Simulation summary

With PET-MAD-S 1.6 (machine-learned potential), we obtain for CaMgCu [P4/nmm] a G_Hill of 22.19 GPa, a Young's modulus E in the Hill approximation of 56.32 GPa, an elastic modulus C11 of 60.13 GPa, an elastic modulus C12 of 34.25 GPa, an elastic modulus C13 of 29.99 GPa and an elastic modulus C33 of 57.45 GPa. With PET-OMat-S (machine-learned potential), we obtain for Sc3Ir2Ni [P4/mmm] a G_Hill of 61.74 GPa, a Young's modulus E in the Hill approximation of 160.9 GPa, an elastic modulus C11 of 222.5 GPa, an elastic modulus C12 of 101.6 GPa, an elastic modulus C13 of 98.76 GPa and an elastic modulus C33 of 189.3 GPa. Calculations on ordered Mg0.25Hg0.25Zn0.375Cd0.125S [Pm] with MACE-MPA-0 (machine-learned potential) yield a G_Hill of 19.82 GPa, a Young's modulus E in the Hill approximation of 53.16 GPa, a highest Γ-point phonon frequency of the simulation cell of 335.8 cm-1, an energy of mixing ΔE_mix (reference states: MgHgZn2S4 and MgHgCd2S4, both in space group R3m) of 2.603 meV atom⁻¹, a Hill-averaged Poisson ratio of 0.341 and a longitudinal sound velocity vl (polycrystalline) of 4.271 km/s. With SevenNet-0 (machine-learned potential), we obtain for YFe2GeP [I4mm] a G_Hill of 43.73 GPa, a Young's modulus E in the Hill approximation of 116.6 GPa, an elastic modulus C11 of 197.7 GPa, an elastic modulus C12 of 84.75 GPa, an elastic modulus C13 of 89.48 GPa and an elastic modulus C33 of 138.9 GPa. With PET-OMat-S (machine-learned potential), we obtain for LaFeIrSi2 [I-4m2] a G_Hill of 80.88 GPa, a Young's modulus E in the Hill approximation of 199.4 GPa, an elastic modulus C11 of 242.6 GPa, an elastic modulus C12 of 96.58 GPa, an elastic modulus C13 of 76.48 GPa and an elastic modulus C33 of 162.9 GPa. With PET-OMAD-S (machine-learned potential), we obtain for Ga2GeSe [I-42d] a G_Hill of 27.65 GPa, a Young's modulus E in the Hill approximation of 70.95 GPa, an elastic modulus C11 of 78.69 GPa, an elastic modulus C12 of 44.13 GPa, an elastic modulus C13 of 41.06 GPa and an elastic modulus C33 of 80.62 GPa. With PET-OMat-S (machine-learned potential), we obtain for Fe6GaGe [Fm-3m] a G_Hill of 64.02 GPa, a Young's modulus E in the Hill approximation of 166.7 GPa, a highest Γ-point phonon frequency of the simulation cell of 304.5 cm-1, an energy of mixing ΔE_mix (reference states: Fe3Ge and Fe3Ga, both in space group Pm-3m) of -3.954 meV atom⁻¹, a Hill-averaged Poisson ratio of 0.302 and a longitudinal sound velocity vl (polycrystalline) of 5.250 km/s. Calculations on CrPS4 (chromium thiophosphate) [C2/m] with rVV10 yield a G_Hill of 19.68 GPa, a Young's modulus E in the Hill approximation of 49.43 GPa, a largest local magnetic moment (spin contribution) of 2.717 μ_B and a Hill-averaged Poisson ratio of 0.256. When it is measured, the ordered moment is 2.8 μB (for Cr, 3 K, neutron powder diffraction). With PET-MAD-S 1.6 (machine-learned potential), we obtain for Ra2NaAg3Si2S8 [P2] a G_Hill of 15.20 GPa, a Young's modulus E in the Hill approximation of 41.01 GPa, a highest Γ-point phonon frequency of the simulation cell of 510.2 cm-1, a Hill-averaged Poisson ratio of 0.349, a longitudinal sound velocity vl (polycrystalline) of 3.737 km/s and a transverse elastic wave velocity in the polycrystal of 1.800 km/s. Calculations on Zn2Ga2Al3 [C2/m] with MACE-MPA-0 (machine-learned potential) yield a G_Hill of 11.65 GPa, a Young's modulus E in the Hill approximation of 32.98 GPa, a Hill-averaged Poisson ratio of 0.416, a longitudinal sound velocity vl (polycrystalline) of 4.032 km/s, a transverse elastic wave velocity in the polycrystal of 1.528 km/s and a Debye temperature from elastic constants of 201.9 K. Calculations on Li2BeSi [Imm2] with r²SCAN yield a G_Hill of 64.68 GPa, a Young's modulus E in the Hill approximation of 146.1 GPa, a Hill-averaged Poisson ratio of 0.130, a longitudinal sound velocity vl (polycrystalline) of 9.238 km/s, a transverse elastic wave velocity in the polycrystal of 6.026 km/s and a Debye temperature from elastic constants of 861.9 K. With GGA-PBEsol, we obtain for Ba2SrBi2 [P-3m1] a G_Hill of 11.35 GPa, a Young's modulus E in the Hill approximation of 29.84 GPa, an elastic modulus C11 of 43.72 GPa, an elastic modulus C12 of 23.97 GPa, an elastic modulus C13 of 16.37 GPa and an elastic modulus C33 of 41.25 GPa.